| Crystal | Space group | System | experiment | Theory | Remark | Maximum zone-center phonon frequency (no LO-TO splitting) [cm⁻¹] |
|---|---|---|---|---|---|---|
| Ge9Si | I-4m2 | - | - | PET-OMAD-S (machine-learned potential) | without LO-TO splitting | 380 |
| GaHO2 | - | 2D form | - | PW91 | without LO-TO splitting | 1384 |
| MgS3 | P-421m | - | - | DFT (PBEsol) | without LO-TO splitting | 444 |
| ZnLaPO | P4/nmm | under biaxial strain of +1% in the (100) plane | - | PW91 | without LO-TO splitting | 455 |
| Mg2SnGeO6 | R3 | - | - | MACE-MPA-0 (machine-learned potential) | without LO-TO splitting | 633 |
| HgCs2Se | Fm-3m | - | - | vdW-DF-C09 | without LO-TO splitting | 100 |
| CrCl3 | - | sheet, +2% biaxial strain in its plane | - | MACE-MPA-0 (machine-learned potential) | without LO-TO splitting | 340 |
| NbTiSr2O6 | P4/mmm | under biaxial strain of +1.5% in the (001) plane | - | r2SCAN meta-GGA | without LO-TO splitting | 683 |
| HgBrI | P-4m2 | - | HgBrI (alloy, Cmc21): highest zone-centre phonon 226 cm⁻¹ (Raman spectroscopy) | PET-MAD-S 1.6+D3(BJ) (machine-learned potential) | without LO-TO splitting | 145 |
| δ-TaN | Fm-3m | - | - | DFT (PBE) | without LO-TO splitting | 391 |
| CdBrI | - | 2D form, +0.8% in-plane biaxial strain | - | PET-OMat-S (machine-learned potential) | without LO-TO splitting | 149 |
| β′-ZnAu | - | applied [001]–[110] shear of +4.5% | - | DFT (PBE) | without LO-TO splitting | 149 |
| NiPdFeMn | P3m1 | - | - | MACE-MPA-0 (machine-learned potential) | without LO-TO splitting | 243 |
| TlGaS2 | P-6m2 | - | - | PET-OMat-S+D3(BJ) (machine-learned potential) | without LO-TO splitting | 321 |
| TaTi | Cmmm | lattice parameters set to TiMo values | - | DFT (PBE) | without LO-TO splitting | 239 |
| AlGa2AsSb2 | P3m1 | - | - | DFT (PBEsol) | without LO-TO splitting | 352 |
| ZnSiN2 | P3m1 | -1% uniaxial deformation along [0001] | - | DFT (PBEsol) | without LO-TO splitting | 1006 |
| InI | - | 2D form, uniaxial strain εyy = +0.5%, y in-plane and ⊥ shortest lattice vector | - | PET-OMAD-S (machine-learned potential) | without LO-TO splitting | 101 |
| ordered InSb0.5As0.5 | P3m1 | - | - | DFT (PBE) | without LO-TO splitting | 195 |
| Al2GaSb3 | P3m1 | at p = 2 GPa | - | PET-OMat-S (machine-learned potential) | without LO-TO splitting | 330 |
| AlBNAs | P-6m2 | at p = 4.5 GPa | - | PBE+D3(BJ) | without LO-TO splitting | 983 |
| ordered Sn0.5Ge0.5 | F-43m | at p = 4 GPa | - | PET-OMAD-S (machine-learned potential) | without LO-TO splitting | 247 |
| CdKSb | P4/nmm | under biaxial strain of -2% in the (001) plane | - | DFT (PBEsol) | without LO-TO splitting | 151 |
| PtSiCSn | R3m | at p = 4 GPa | - | r²SCAN+rVV10 | without LO-TO splitting | 791 |